DFT results

revPBE run on rhombohedral NiPtF₆ [R3̄] finished: maximum spin magnetic moment on a single atom = 1.638 μB
PBE run on cubic SiC₇ [P4̄3m] finished: E_form = 0.41 eV atom⁻¹
PBE run on monoclinic GeSiN₂O [P2₁], +3% biaxial strain in the (100) plane finished: volume per atom = 13.7 A^3/atom
PBEsol run on niggliite (PtSn) finished: electronic density of states near the Fermi level (within about 0.2 eV) = 0.393 states/eV per atom, ⟨v_F⟩ = 9.212 10⁵ m/s
r2SCAN run on trigonal HfNbCN [P3m1] finished: E_form = -0.85 eV atom⁻¹
SevenNet-l3i5 (machine-learned potential) run on wurtzite SiGe [P6₃mc] finished: G_H = 38.51 GPa, VRH-averaged elastic modulus E = 98.05 GPa, relative total energy (Cm phase taken as zero) = 32.40 meV/atom
PBE run on hexagonal NbReS₄ [P6̄m2] finished: electronic density of states near the Fermi level (within about 0.2 eV) = 0.707 states/eV per atom, spin polarization near E_F = 10.83 %, maximum spin magnetic moment on a single atom = 0.193 μB
EAM (force field) run on trigonal WMo₂ [P3̄m1], +3% uniaxial strain along [0001], other dimensions held finished: energy relative to the unstrained structure = 19.35 meV/atom, uniaxial tensile stress (negative in compression) = 12.67 GPa
PBE run on rhombohedral MgGa₂N₂ [R3̄m] finished: electron band mass = 0.16 m₀
PBE+D3(BJ) run on monoclinic FeZnAsCl [Cm], +1.2% biaxial strain in the (001) plane finished: longest center-to-vertex distance in the Cl coordination polyhedron = 2.752 Å, ε_⊥ (normal to the (001) plane) = -1.624 %
TPSS run on tetragonal FeCo₂Ni₂ [I4/mmm] finished: electronic density of states near the Fermi level (within about 0.2 eV) = 1.091 states/eV per atom, spin polarization near E_F = -70.42 %, maximum spin magnetic moment on a single atom = 2.605 μB
r2SCAN run on Sn2SSe3, sheet (remark: doubtful) finished: electron affinity = 5.20 eV
rSCAN run on GeSi7C8 [R3m] finished: hole eff. mass (directional harmonic avg.) = 0.601 m₀
AM05 run on double perovskite ScPb₂SbO₆ (remark: without LO-TO splitting) finished: highest phonon wavenumber at q = 0 (without LO–TO splitting) = 803 cm-1
HSE06 run on orthorhombic SrPbNd₄O₈ [Amm2], +3% biaxial strain in the (010) plane, other dimensions held finished: maximum spin magnetic moment on a single atom = 2.900 μB
PBE run on rhombohedral PbMnO₂ [R3̄m] finished: volume per atom = 14.1 A^3/atom
PBEsol run on Pb5S4Se [I4/mmm] finished: calculated electronic band gap = 0.16 eV
PBE run on monoclinic SnSiO₄ [P2] finished: electron band mass = 0.53 m₀
GFN1-xTB (tight binding) run on trigonal In₂PAs [P3m1] (remark: without LO-TO splitting) finished: highest phonon wavenumber at q = 0 (without LO–TO splitting) = 328 cm-1
rev-vdW-DF2 run on CdSn3Cu2O6 [P4mm] finished: magnetic moment per atom = 0.02 μ_B/atom
PBEsol run on Ag2CuSn [P3m1] finished: E_form = 0.15 eV atom⁻¹
PET-OMAD-S (machine-learned potential) run on tetragonal BaSrTi₂O₆ (BST50) [I4mm], +4.5% uniaxial strain along [100] finished: volume per atom = 12.5 A^3/atom
PBEsol run on tetragonal ZrTiC₂ [P4/mmm] finished: crystallographic density D_x = 5.922 g/cc, ⟨d_NN⟩ = 2.246 Å, cell length a = 3.191 Å, length of lattice vector c = 4.492 Å, mean distance between the titanium site and the 6 closest atoms = 2.253 Å
PW91 run on ZrPtSe₄, ultrathin sheet finished: calculated electronic band gap = 0.82 eV
PBEsol run on trigonal YScInN₃ [P3m1] finished: volume per atom = 12.7 A^3/atom
WC run on calcite-type scandium borate finished: volume per atom = 9.9 A^3/atom; vs observed: volume = 9.93 Å³/atom (diffraction)
PBE run on trigonal MgZn₂S₃ [P3m1] finished: electron band mass = 0.20 m₀
PBEsol run on rhombohedral SrHfCO [R3m], -2.4% biaxial strain in the (0001) plane, other dimensions held finished: energy relative to the unstrained structure = 18.79 meV/atom, direction-averaged in-plane stress σ_ip (positive for tension) = -8.967 GPa
PBE run on monoclinic Sc₂BiFeO₆ [Cm] finished: magnetic moment per atom = 0.50 μ_B/atom
r2SCAN run on rhombohedral Ta₂Nb₃N₅ [R3̄m] finished: cell length a = 3.122 Å, length of lattice vector c = 38.02 Å, crystallographic density D_x = 11.03 g/cc, ⟨d_NN⟩ = 2.190 Å
PET-OMAD-S+D3(BJ) (machine-learned potential) run on rhombohedral CdHfBr₆ [R3] finished: E_form = -1.43 eV atom⁻¹
PBE run on rhombohedral Sc₂InGaO₆ [R3], R3 order with 62% unlike pairs finished: total energy with respect to the R3 configuration with 100% unlike-atom pairs = 0.994 meV/atom